DFT results

HSE run on NbSe5TeTi2 in Cm finished: density of states within about 0.4 eV of the Fermi level = 0.367 states/eV per atom
OFR2 run on W3CoB3 in Cmcm, Mo substituting for W (15-fold site), 1 in 18 finished: density of states within about 0.4 eV of the Fermi level = 0.428 states/eV per atom
MACE-MPA-0 (machine-learned potential) run on Nb-Rh compound NbRh in Pmma, Ag replacing Nb (AgNb) (site 1 of 2), 1 in 12 finished: substitution energy = 0.96 eV
DFT-LDA run on La4GeAs2 in I-42d, In substituting for Ge, 1 in 4 (remark: doubtful: it includes the strain energy of another functional's geometry) finished: substitution energy = 1.16 eV
GGA-PBEsol run on Sr-Zn-Ga compound Sr3Zn3Ga in P-1, Hg replacing Zn (HgZn) (next to 2 Zn), 1 in 12 finished: substitution energy = -0.73 eV
HSE12s run on HfZrTa2Se8 in Cm finished: density of states within about 0.4 eV of the Fermi level = 0.327 states/eV per atom
r2SCAN+rVV10 run on ordered Sr0.5Ca0.5Bi3 in P4/mmm, Y replacing Sr (YSr), 1 in 4 finished: substitution energy = 0.38 eV
GGA-PBEsol run on PbSeO4 in P21/c finished: volume = 15.0 Å³/atom [observed: volume = 14.95 Å³/atom (diffraction)]
HSE run on (010) ordered In1.5Al0.5NAs surface in Cm, 7.3 Å film finished: electron affinity = 4.36 eV
EAM (force field) run on TiPd5Cu2 in I4/mmm finished: elastic constant C44 = 67.68 GPa, Poisson's ratio (Hill average) = 0.386, longitudinal speed of sound in a polycrystal = 4.405 km/s, transverse speed of sound in a polycrystal = 1.899 km/s, elastic Debye temperature = 261.3 K
MACE-MPA-0 (machine-learned potential) run on Li4PtO4 (lithium platinum oxide) in I4/m finished: formation energy = -1.56 eV/atom
r²SCAN run on Sc4FeCo3 in I4/mmm finished: lattice constant a = 4.382 Å, lattice constant c = 12.37 Å, density = 5.765 g/cm³, mean distance to the nearest neighbour = 2.677 Å, shortest distance between two atoms = 2.673 Å
r2SCAN+D4 run on (100) α-Cl4Th surface, 6.4 Å film (remark: doubtful: the cells may differ in a second way, such as a distortion that only some of them made, so their differences needn't come from the stated change) finished: calculated band gap = 4.66 eV
PET-OMAD-S (machine-learned potential) run on TiSn3S6Se2 in C2, Sb substituting for Se, 1 in 4 finished: substitution energy = 1.08 eV
GGA-PBEsol run on BaNiO3 in P63mc, Sc substituting for Ba, 1 in 6 finished: substitution energy = 0.61 eV
GGA-PBEsol run on RhCo2Ni in P3m1, (11-20) surface, 7.7 Å film finished: work function = 4.56 eV
r2SCAN+SOC run on Pt-Sn compound Pt2Sn5 in R-3m, (10-11) face, 11.7 Å film finished: work function = 4.31 eV
DFT-LDA run on Ag-Cu-Sn compound AgCuSn in F-43m, In replacing Ag (InAg), 1 in 8 finished: density of states within about 0.4 eV of the Fermi level = 0.366 states/eV per atom
DD-r2SCANH run on M'-LuTaO₄, antimony incorporated on the lutetium sublattice, 1/4 substitution finished: calculated widest gap near the Fermi level = 4.503 eV, calculated gap between filled and empty levels = 4.503 eV
r²SCAN run on MnCr2WO8 (manganese chromium tungsten oxide) in Cmmm, neutral Cr vacancy (VCr), 24-atom cell, from the pure elements (remark: not the ground state; doubtful) finished: formation energy = 6.97 eV
r²SCAN run on (10-10) Pb6Se5Te surface in P-3m1, 3.8 Å film finished: ionization potential = 4.60 eV
DFT-LDA run on Hf3Zr6N (hafnium zirconium nitride) in Cmc21, (110) face, 8.3 Å film (remark: doubtful: it includes the strain energy of another functional's geometry) finished: surface energy = 1.92 J/m2
r2SCAN+D3(BJ) run on I2Sr2Te in C2/m finished: volume = 42.2 Å³/atom
vdW-DF2 run on Mg-Au-Ag-Al compound Mg2Au4AgAl in R-3m, neutral Mg vacancy (VMg), 32-atom cell finished: density of states within about 0.4 eV of the Fermi level = 0.266 states/eV per atom
GGA-PBEsol run on Cr-Rh compound CrRh8 in I4/mmm, (100) face, 8.0 Å film finished: density of states within about 0.2 eV of the Fermi level = 1.217 states/eV per atom
HSE run on Zn3Sb2 (zinc antimonide) in P-1, S replacing Sb (SSb) (site 2 of 2), 1 in 12 (remark: doubtful: it includes the strain energy of another functional's geometry) finished: substitution energy = -0.11 eV
r²SCAN run on Ti-Ir-Co compound TiIrCo4 in F-43m, Cu replacing Co (CuCo), 1 in 16 (remark: doubtful) finished: substitution energy = 0.56 eV
HSE run on Sr-Pd-Al compound SrPd2Al in R-3m, (11-20) face, 8.7 Å film finished: density of states within about 0.2 eV of the Fermi level = 0.469 states/eV per atom
SevenNet-l3i5 (machine-learned potential) run on TaNb3Co4P4 in Pm finished: volume = 12.9 Å³/atom
SCAN+rVV10 run on Mg6S5Se in C2/m finished: formation energy = -1.68 eV/atom
HSE run on AuAlS2 (gold aluminum sulfide) in P2/c, (010) face, 7.1 Å film finished: electron affinity = 3.25 eV
HSE run on CGeSi2 in Pmm2, neutral Ge vacancy (VGe) (site 2 of 3), 48-atom cell, from the pure elements (remark: doubtful: it includes the strain energy of another functional's geometry) finished: formation energy = -0.50 eV